crystal; space group; method; remark; result; lab value
Cs2SO4 (caesium sulfate); Pnma, #62; DFT-PBE; -; cell volume per atom 21.5 Å³ per atom; volume 20.00 Å³/atom (diffraction)
tolbachite (cupric chloride); -; SCAN; -; "a-axis length 6.919 Å; length of lattice vector b 3.287 Å; lattice parameter c 6.766 Å; β 119.20 degrees"; a = 6.799, b = 3.294, c = 6.772 Å (monoclinic layered, 2.55 K, neutron powder diffraction, on the paper's own axes)
rock-salt potassium bromide; -; vdW-DF3-opt2; -; a-axis length 6.534 Å; a = 6.6 Å (NaCl type, 298 K)
HgCl2 (mercury(II) chloride); Pnma, #62; HSE06+D3; -; theoretical E_gap 4.26 eV; optical gap 4.45 eV (300 K, optical absorption edge)
monoclinic germanium phosphide; C2/m, #12; r2SCAN0; -; theoretical minimum direct energy gap 2.69 eV; band gap 0.9 eV
Pd2Ga; Pnma; revPBE; -; "a-axis length 5.624 Å; length of lattice vector b 4.122 Å; lattice parameter c 7.935 Å"; a = 5.483, b = 4.056, c = 7.786 Å (295 K, diffraction, on the paper's own axes)
beta-brass (CuZn); Pm-3m, #221; vdW-DF-cx; -; "elastic tensor component C33 139 GPa; elastic tensor component C44 92.5 GPa; elastic tensor component C66 92.5 GPa"; C44 82.4 GPa (single crystal)
inverse spinel iron orthotitanate; Imma, #74; HSEsol; -; theoretical E_gap 1.11 eV; Fe2TiO4 (Fd-3m): band gap 2.12 eV
Cs2Hg3I8; Cm, #8; DFT-PBE; it relaxed far from the starting structure; cell volume per atom 52.5 Å³ per atom; volume 45.23 Å³/atom (294 K, diffraction)
Na3AlF6; P21/c; BLYP; -; E_f -3.27 eV per atom; formation enthalpy -3318 kJ/mol, or -3.4389 eV/atom (cryolite, 298 K)
AuCdCsS2; Cmme, #67; HSEsol; -; "a-axis length 6.588 Å; length of lattice vector b 13.911 Å; lattice parameter c 6.056 Å"; a = 6.583, b = 14.055, c = 6.037 Å (diffraction, on the paper's own axes)
Tl (thallium metal); P6_3/mmc, #194; DFT-PBE; -; "vL 1.80 km/s; shear-wave speed 0.755 km/s; characteristic Debye temperature Θ 79.0 K"; longitudinal speed of sound 1630 m/s (hcp), transverse speed of sound 480 m/s, Debye temperature 100 K (hexagonal, mean characteristic temperature)